Calculated properties

formula; space group; system; measured; theory; volume [Å³/atom]
ZnInAsSe; No. 160; -; -; HSE06+D3; 25.0
Y2Ni2Cu15; No. 166; -; -; r²SCAN; 13.2
Li3Ba2MgSb4; No. 115; -; -; r²SCAN; 27.1
stannite Cu2ZnGeTe4; -; -; -; r2SCAN+rVV10; 26.8
monoclinic digallium trisulfide; No. 9; -; volume = 21.34 Å³/atom (294 K, diffraction); r2SCANh; 21.9
Ag16Ga8B8TeSe31; No. 1; -; -; HSE; 22.2
Mg2HgZn2Se5; I-4m2; -; -; r2SCAN+rVV10; 25.1
1T-rhodium ditelluride; -; nonmagnetic calculation; RhTe2 (Pa-3): volume = 22.27 Å³/atom (diffraction); r2SCAN+rVV10; 24.0